Simulation summary

(010)-oriented CoMnP$_{2}$ surface (Pmn2$_{1}$, #31), thickness t = 15.3 Å | PBEsol (remark: doubtful) | surface energy per unit area: 3.07 J/m2
WSiC2 (P63mc), neutral W-on-Si antisite, 32-atom cell | PBEsol | average nearest-neighbor outward relaxation at the defect site: 0.076 Å | maximum change in position of a host atom: 0.142 Å
(001)-oriented ZnSn$_{2}$O$_{5}$ surface (Cmcm, #63), thickness t = 10.4 Å | HSE06@PBE | CBM depth below vacuum: 5.80 eV
Ge$_{2}$SiH, two-dimensional crystal, F substituted for the outermost H atoms | HSE06 | VBM depth below vacuum: 7.45 eV
(110)-oriented zinc blende InP surface (F-43m, #216), thickness t = 10.4 Å | PBE | VBM depth below vacuum: 5.16 eV [measured: ionisation energy = 5.85 eV ((110) face, photoemission)]
(100)-oriented LaAuAl$_{3}$ surface (I4mm, #107), thickness t = 6.6 Å | PBEsol | vacuum work function: 3.96 eV
TiMoS$_{2}$Te$_{2}$ (P3m1, #156), phosphorus substitutional on sulfur (next to 3 Mo), 1 out of 8 | rev-vdW-DF2 | electronic DOS in a window of about ±0.4 eV centered on the Fermi energy: 0.530 states/eV per atom
InSb (P4/nmm, #129), two-dimensional crystal, 4L | PBE+D3(BJ) | vacuum work function: 4.64 eV [measured: InSb (F-43m): work function = 4.77 eV (300 K, photoelectric emission)]
VNbC$_{2}$ (P-6m2, #187), nitrogen substitutional on carbon, 1 out of 18 | r²SCAN | electronic DOS in a window of about ±0.4 eV centered on the Fermi energy: 0.505 states/eV per atom | spin polarisation near the Fermi level: 6.49 % | largest single-site spin moment (m$_{max}$): 0.675 Bohr magnetons
Fe2SeTe (P-6m2) | PET-OMat-S (machine-learned potential) | lowest zone-center optical phonon frequency (negative if imaginary): 83.42 cm^-1
TaNbVC3 (P-6) | PBEsol | atomic volume: 10.9 Å³ per atom
RhAsI (P3m1), sheet, 1 layer | PBEsol (remark: doubtful: it includes the strain energy of another functional's geometry) | E$_{form}$: -0.15 eV/atom
HfZrO$_{4}$ (Pc, #7), lanthanum substitutional on zirconium, 1 out of 4 | PBEsol | M$_{tot}$ per cell: 0.999 Bohr magnetons | largest single-site spin moment (m$_{max}$): 0.165 Bohr magnetons
MoSi$_{4}$C$_{5}$ (P3m1, #156) | PBEsol | cell parameter a: 3.093 Å | unit-cell parameter c: 13.10 Å
LaYNb$_{2}$O$_{8}$ (C2, #5) | PBE (remark: doubtful: it includes the strain energy of another functional's geometry) | E$_{form}$: -3.12 eV/atom
cubic BSb, silicon substitutional on boron, 1 out of 16 | HSE06 (remark: doubtful) | M$_{tot}$ per cell: 0.250 Bohr magnetons | largest single-site spin moment (m$_{max}$): 0.009 Bohr magnetons
2H-WTe$_{2}$ (P6$_{3}$/mmc, #194), antimony substitutional on tellurium, 1 out of 16 | LDA (remark: doubtful: it includes the strain energy of another functional's geometry) | substitutional energy: 1.12 eV
HfZr5Au2Ag (Fmm2) | SevenNet-0 (machine-learned potential) | atomic volume: 21.2 Å³ per atom
α-cadmium sulfate (Pmn2_1) | PBE | cell parameter a: 6.589 Å | cell parameter along the b axis: 4.856 Å | unit-cell parameter c: 4.887 Å [measured: a = 6.558, b = 4.698, c = 4.719 Å (diffraction, on the paper's own axes)]
GaAl5As6 (P3m1), neutral As vacancy (site 6 of 6), 36-atom cell | HSE06 (remark: doubtful: differences from other cells or methods may come from unequal k-meshes, smearings or other settings) | calculated largest spacing between adjacent energy levels near the Fermi level: 0.705 eV | M$_{tot}$ per cell: 1 Bohr magnetons | largest single-site spin moment (m$_{max}$): 0.077 Bohr magnetons
ScInN2 (R-3m), neutral Li interstitial, under +1.6% of biaxial strain in the (0001) plane ({111} on the underlying cubic axes), 28-atom cell, from the pure elements | PET-OMat-S (machine-learned potential) | E$_{f}$: 2.37 eV
BAl$_{3}$P$_{2}$As$_{2}$ (P3m1, #156) | r²SCAN | calculated largest spacing between adjacent energy levels near the Fermi level: 0.950 eV | calculated energy gap between occupied and unoccupied states: 0.950 eV
Si2GeSn (Cm), neutral Si-on-Sn antisite (site 2 of 3), 36-atom cell, from the pure elements | PBEsol (remark: doubtful: it includes the strain energy of another functional's geometry) | E$_{f}$: 0.08 eV
8H-SiC, gallium substitutional on silicon (site 3 of 4), 12.5% Ga doping | PBEsol | calculated largest spacing between adjacent energy levels near the Fermi level: 0.385 eV | calculated energy gap between occupied and unoccupied states: 0.000 eV [measured: undoped SiC (8H, P63mc): band gap = 2.86 eV (indirect, exciton gap)]
(11-20)-oriented Ga$_{3}$As$_{2}$Sb surface (P3m1, #156), thickness t = 8.4 Å | LAK | CBM depth below vacuum: 3.79 eV
Ag6SnSb (Pmm2), neutral Sb-on-Ag antisite (site 3 of 4), 32-atom cell | PBE | electronic DOS in a window of about ±0.4 eV centered on the Fermi energy: 0.285 states/eV per atom
Zn$_{4}$Sn$_{2}$SiGeN$_{8}$ (P1, #1) | r²SCAN | average electron effective mass: 0.18 m_e
(110)-oriented Heusler TiCo$_{2}$Sn surface (Fm-3m, #225), thickness t = 6.4 Å | r²SCAN (remark: doubtful: it includes the strain energy of another functional's geometry) | surface energy per unit area: 2.03 J/m2
Ga3Al3P5As (P1), Pb substituting for Al (next to 2 As and 2 P), 1 in 6 | MACE-MPA-0 (machine-learned potential) | substitutional energy: 2.24 eV
trigonal WNbSeSTe2 (P3m1, no. 156) | LDA (remark: doubtful: the average over energy may be far from the value at the Fermi level itself, and can even change the other way) | electronic DOS in a window of about ±0.4 eV centered on the Fermi energy: 0.454 states/eV per atom
(11-20)-oriented alpha-MnTe surface, thickness t = 8.4 Å | LDA (remark: not the ground state) | electronic DOS in a window of about ±0.4 eV centered on the Fermi energy: 0.929 states/eV per atom | spin polarisation near the Fermi level: -6.20 % | largest single-site spin moment (m$_{max}$): 3.706 Bohr magnetons
Nb2O5 (Pmmn), (010) surface, 13.0 Å film | r²SCAN | surface energy per unit area: 0.79 J/m2